First-principles data

[PBEsol+DMFT] RuCrP (#62), biaxial ε_∥ = +1.6%, (001) plane: maximum PM-phase persistent d-shell moment = 3.364 Bohr magnetons, instantaneous d-shell moment (maximum over sites) = 3.637 Bohr magnetons
[PBEsol+SOC] ordered Y₂In₀.₅Ga₀.₅N (#187): density of electronic states g(E) within roughly 0.2 eV on either side of the Fermi level = 0.601 states/eV per atom
[DFT (LDA)] NbAu (P4/mmm): atomic volume = 16.6 A^3/atom
[DFT-HSE06] Sn₂InPd₄Sb (#25): softest optical mode frequency at q = 0 (negative if unstable) = 36.48 cm-1
[PET-OMAD-S+D3(BJ) (machine-learned potential)] S (#15), at 2 gigapascals (remark: doubtful: it relaxed to a cell whose proportions differ from the given one's by over 8%): atomic volume = 19.9 A^3/atom; vs expt.: S (Fddd) at ambient pressure: volume 25.52 Å³/atom (diffraction)
[DD-r2SCANH] PdSrBr₆ (#148), +2% axial strain in the [11̄00] direction: calculated lowest direct bandgap = 2.112 eV
[DFT-HSE06] ZrBaAs₂ (#194), biaxial ε_∥ = -1%, (101̄0) plane: calculated energy band gap = 0.00 eV
[DFT-PBEsol] ordered InGaS₀.₅Te₂.₅ (#8): formation enthalpy = -0.29 eV per atom
[MS-PBEl] AuCr₃ (#65) (remark: not the ground state; doubtful: it includes the strain energy of another functional's geometry): formation enthalpy = 0.39 eV per atom
[r2SCAN+D3(BJ)] BiAs₇S₁₂ (#6), biaxially strained by +1.6% in the (010) plane, cell otherwise fixed: mean nearest-neighbour distance = 2.313 Å, distance from arsenic to the closest atom in its first coordination shell = 2.248 Å, longest As–neighbour distance in the first coordination sphere = 2.669 Å
[DFT-HSE06] TiCs₂ClBr₅ (#107) (remark: doubtful): reciprocal of the direction-averaged inverse hole effective mass = 1.440 m_0
[DFT-PBEsol] Sr₂OTe (#129), at 4 gigapascals: average electron effective mass = 0.32 m_0
[DFT-HSE06] NiPdSn2S6 (Cm): calculated lowest direct bandgap = 2.422 eV
[DFT-r2SCAN] KNaBeGeBr6 (R3): average electron effective mass = 1.08 m_0
[DFT-r2SCAN] Na4GaCl5 (C2/m), +1% biaxial strain in the (001) plane: average electron effective mass = 1.49 m_0
[HSE06+D3(BJ)] Bi₄Ge₃O₁₂ (#139): calculated lowest direct bandgap = 3.399 eV; vs expt.: Bi4Ge3O12 (eulytite, I-43d): band gap 4.1 eV (298 K, approximate)